Simulation summary

Crystal	Symmetry	System	Functional	Remark	Result	expt.
ordered GaSb$_{0.75}$As$_{0.25}$	P$\bar{4}$3m, #215	+2% uniaxial strain along [001]	DFT (PBEsol)	-	mass per unit volume 5.460 g/cc; avg. NN distance r$_{NN}$ 2.566 Å; distance from antimony to the closest atom in its first coordination shell 2.638 Å; maximum first-shell bond length around antimony 2.641 Å; mean transverse strain ε$_{trans}$ -0.620 %	-
TaReTe$_{4}$	P$\bar{6}$m2, #187	-	optB88-vdW	-	c$_{33}$ 47.19 GPa; c$_{44}$ 11.52 GPa; Poisson's ratio from the Hill-averaged bulk and shear moduli 0.286	-
ordered Sn$_{0.5}$Ge$_{0.5}$Se$_{2}$	-	sheet, on the lattice of SnGeS4	DFT (PBEsol)	-	avg. NN distance r$_{NN}$ 2.554 Å; vertical height h between the lowest and highest atoms 3.245 Å; mean Se-site bond distance (CN = 3) 2.586 Å	-
CdHgSe2	P-4m2	-	MACE-MPA-0 (machine-learned potential)	-	VRH shear modulus G 12.86 GPa; modulus of elasticity (Hill average) 34.73 GPa; energy relative to the P3m1 phase 1.36 meV per atom; Poisson's ratio from the Hill-averaged bulk and shear moduli 0.351; polycrystalline P-wave velocity 2.963 km s⁻¹; transverse wave speed c$_{T}$ in a polycrystalline solid 1.421 km s⁻¹	-
ordered MoTe$_{1.5}$S$_{0.5}$	-	sheet, +4.8% biaxial strain in its plane	r²SCAN+SOC	doubtful	CBM depth below vacuum 4.34 eV	-
TaAl	Cmmm, #65	-	r2SCAN meta-GGA	-	DOS within ~0.2 eV of E$_{F}$ 0.356 states/eV per atom; average Fermi velocity 6.114 10⁵ m/s; VRH shear modulus G 63.15 GPa; modulus of elasticity (Hill average) 168.3 GPa; Poisson's ratio from the Hill-averaged bulk and shear moduli 0.333; polycrystalline P-wave velocity 4.915 km s⁻¹	-
Ni6SbTe2	I4mm	-	DFT (PBE)	-	DOS within ~0.2 eV of E$_{F}$ 0.796 states/eV per atom	-
Ba$_{2}$SnTiO$_{6}$	Fm$\bar{3}$m, #225	-2% biaxial strain in the (001) plane	rigid-ion Morse (force field)	-	total energy per atom referenced to zero strain 8.679 meV per atom; avg. in-plane stress (+ = tension) -5.377 GPa	-
ordered Sn$_{0.1}$Si$_{0.4}$Ge$_{0.5}$	R3m, #160	-	DFT (PBE)	doubtful: it includes the strain energy of another functional's geometry	ΔE$_{f}$ 0.09 eV per atom	-
cubic SrTiO$_{3}$	Pm$\bar{3}$m, #221	-	DFT (PBE)	-	volume per atom 12.2 A^3/atom	volume 11.85 Å³/atom (diffraction)
cubic LaFeO$_{3}$	Pm$\bar{3}$m, #221	-	r2SCAN meta-GGA	-	DOS within ~0.2 eV of E$_{F}$ 0.304 states/eV per atom; degree of spin polarisation around E$_{F}$ -35.80 %; largest on-site spin moment 3.648 μB	LaFeO3 (Pnma): ordered moment 4 μB (for Fe, 290 K, neutron powder diffraction)
hexagonal perovskite RbNiCl$_{3}$	-	-0.75% biaxial strain in the (0001) plane	B3LYP	-	largest on-site spin moment 1.634 μB	unstrained RbNiCl3 (P63/mmc): ordered moment 1.3 μB (for Ni, extrapolated to 0 K, neutron diffraction)